TaNbO5 (Pmn21)
functional: PBEsol+U
directional harmonic mean hole mass ⟨1/mh*⟩⁻¹: 2.163 m₀

NaMgSb (sodium magnesium antimonide) (P4/nmm, tetragonal), (001) biaxial strain, ε = -2.4%
functional: SevenNet-l3i5 (machine-learned potential)
frequency of the lowest Γ-point optical mode (negative values denote imaginary frequencies): 66.13 cm⁻¹

In (Pm-3m, cubic)
functional: r2SCAN+SOC
theoretical bandgap: 0.0 eV
experimental value: In (I4/mmm): band gap 0 eV (a metal, no gap)

normal spinel Mg₂SnO₄ (Fd-3m, cubic), under 10 GPa pressure
functional: DFT (PBE)
volume: 11 Å³ per atom

HfMoO₅ (hafnium molybdenum oxide) (C2/m, monoclinic), Cm atomic arrangement with 86% mixed pairs
functional: DFT-LDA
theoretical bandgap: 1.9 eV

BaPbH₆ (barium lead hydride) (R-3m, rhombohedral)
functional: DFT (PBEsol)
remark: without LO-TO splitting
highest Γ-point phonon frequency: 1373 cm⁻¹

HAlO2 (Pmmn)
functional: r2SCAN+D3(BJ)
remark: doubtful: it includes the strain energy of another functional's geometry
formation energy from the elements: -2.5 eV/atom
experimental value: Al2O3(H2O) (boehmite, Cmcm): formation enthalpy -471 kcal/mol (298 K)

HfSiS (P4/nmm, tetragonal), (001)-plane biaxial strain: +2%, cell clamped out of plane
functional: DFT (PBEsol)
frequency of the lowest Γ-point optical mode (negative values denote imaginary frequencies): 93.99 cm⁻¹

HfTiV₂O₈ (hafnium titanium vanadium oxide) (Pm, monoclinic), (010)-plane biaxial strain: +2.4%, cell clamped out of plane
functional: DFT (PBE)
maximum local spin moment: 1.032 Bohr magnetons

SiC (Amm2, orthorhombic), (001) biaxial strain, ε = +2%
functional: HSE06@PBE
theoretical bandgap: 1.1 eV
experimental value: unstrained SiC (4H, P63mc): band gap 3.23 eV (indirect)

Zr2AgCuSi4 (P-4m2)
functional: PET-OMat-S (machine-learned potential)
elastic tensor component C44: 87.68 GPa

MgCd₂HgTe₄ (magnesium cadmium mercury telluride) (Cm, monoclinic), uniaxial strain ε = -1.2% along [001]
functional: DFT (PBEsol)
maximum first-shell Te–neighbour separation r_max: 2.818 angstrom
avg. transverse strain εT: 0.405 %

ordered Ge₀.₅Sn₀.₅O₂ (Cmmm, orthorhombic)
functional: DFT-LDA
ρ: 6.703 g/cm3
average nearest-neighbor distance: 1.913 angstrom
unit cell dimension a: 6.395 angstrom
b: 6.503 angstrom
c-axis length: 3.042 angstrom
Ge-site bond length averaged over the 6 nearest neighbours: 1.909 angstrom

CrTaO₄ (chromium tantalum oxide) (Cmmm, orthorhombic), (001) biaxial strain, ε = -3%
functional: PBEsol+U
maximum local spin moment: 2.698 Bohr magnetons

Sr₂TiFeO₆ (strontium titanium iron oxide) (P4/mmm, tetragonal)
functional: DFT (PBE)
magnetic moment: 0.3 μ_B/atom

intermetallic Gd₂CoGa₈ (P4/mmm, tetragonal)
functional: PBE+U
formation energy from the elements: -0.5 eV/atom